tetragonal beryllium zinc selenide BeZn₃Se₄ (I4̄2m); DD-r²SCANH; theoretical direct gap Eg,dir 3.401 eV
Mn5CoIn6 (Immm); r²SCAN; near-Fermi-level density of states (DOS, window half-width ≈ 0.4 eV) 0.601 states/eV per atom; spin polarization near the Fermi level -37.62 %; largest single-site spin moment (m_max) 3.504 Bohr magnetons
monoclinic barium strontium lead oxide Ba₃Sr₂PbO₆ (C2), fixed Ba₃Sr₂CaO₆ cell; r²SCAN (remark: doubtful); directionally averaged hole effective mass (harmonic mean) 1.111 m₀
MgCdZn2O4 (Pm), +2% biaxial strain in the (010) plane; HSE06@PBE; theoretical direct gap Eg,dir 2.307 eV
tetragonal Co3 Ge1 Te4 (I4̄2m); r²SCAN+rVV10; magnetic moment 0.88 Bohr magnetons per atom
TiTaMo4 (F-43m); SOGGA; atomic volume 16.5 Å³ per atom
rhombohedral intermetallic Co₄NiAg₃ (R3̄m); AM05 (remark: doubtful: it includes the strain energy of another functional's geometry); E_f 0.43 eV/atom
orthorhombic Ca1 Ge4 Mg2 Sr1 Zn2 (C222), +2% strain along [001], no Poisson relaxation; GGA-PBEsol (remark: doubtful); near-Fermi-level density of states (DOS, window half-width ≈ 0.2 eV) 0.339 states/eV per atom
hexagonal intermetallic La₁₂PdAuIn₄ (P6̄2m); r²SCAN+SOC; theoretical E_gap 0.00 eV
monoclinic Al2 N1 P1 Ti6 (C2/m); HSE; theoretical E_gap 0.00 eV
orthorhombic Ag2 Ge1 S2 Te1 (Imm2); r²SCAN; effective mass of electrons 0.10 m₀
monoclinic C₂₀H₈N₂S₄ (P2₁), P = 6 GPa; HSE06+D3(BJ); theoretical direct gap Eg,dir 2.189 eV; directionally averaged hole effective mass (harmonic mean) 1.196 m₀
chalcopyrite ZnSnP2 (I-42d), +2% biaxial strain in the (001) plane, other dimensions held; HSE; lowest photon energy hν with α ≥ 10 μm⁻¹ 2.564 eV; spectral reflectance at 589 nm 30.47 %; RI at 589 nm 3.455; optical constant k at λ = 589 nm 0.170; RI at 193 nm 1.809; optical constant k at λ = 193 nm 2.674
rhombohedral tungsten niobium carbide W₂Nb₃C₅ (R3̄m); AM05; near-Fermi-level density of states (DOS, window half-width ≈ 0.2 eV) 0.407 states/eV per atom
orthorhombic lanthanum ruthenium silicide LaRu₂Si (Cmcm), P = 8 GPa; r²SCAN; near-Fermi-level density of states (DOS, window half-width ≈ 0.2 eV) 0.547 states/eV per atom
monoclinic intermetallic Mg₄La₂AuAg (Pm); PET-OMat-S (machine-learned potential); S-wave velocity of the polycrystalline material 1.918 km s⁻¹; Debye temperature from elastic constants 218.2 K
stannite-type copper zinc silicon sulfide, +1.6% biaxial strain parallel to (110); r²SCAN; lowest photon energy hν with α ≥ 10 μm⁻¹ 2.977 eV; spectral reflectance at 589 nm 23.77 %; RI at 589 nm 2.900; optical constant k at λ = 589 nm 0.084; RI at 193 nm 2.498; optical constant k at λ = 193 nm 1.476
cubic intermetallic RhCoCdAl (F4̄3m); MACE-MPA-0 (machine-learned potential); atomic volume 14.6 Å³ per atom
tetragonal intermetallic MnPtPd₂ (P4/mmm), fixed MnPtNi₂ cell; rMS-RPBEl; magnetic moment 1.02 Bohr magnetons per atom
Sr4AgCu3 (Pmm2), -1% uniaxial strain along [100]; r²SCAN; atomic volume 29.1 Å³ per atom
CuAl2-type dichromium boride; GGA-PBEsol; atomic volume 9.1 Å³ per atom [observed: volume 9.67 Å³/atom (diffraction)]
monoclinic C4 S6 (P2₁/c), P = 3 GPa; r²SCAN+D3(BJ); atomic volume 16.2 Å³ per atom
rhombohedral C1 N3 Nb3 Ti1 (R3m), -1.5% biaxial strain parallel to (101̄0); GGA-PBEsol; near-Fermi-level density of states (DOS, window half-width ≈ 0.2 eV) 0.387 states/eV per atom; total energy per atom referenced to zero strain 8.807 meV per atom; mean in-plane stress (negative in compression) -9.020 GPa
triclinic C₂₂H₁₀Cl₄N₂ (P1̄), P = 1.5 GPa; optB88-vdW; theoretical direct gap Eg,dir 1.373 eV